Ba8Bi4OH2 (I4/mmm): calculated and measured properties

### Lattice constant c
| source | value | notes |
|---|---|---|
| expt. | 38.376 Å | X-ray diffraction |
| PBEsol | 37.92 Å | calculated |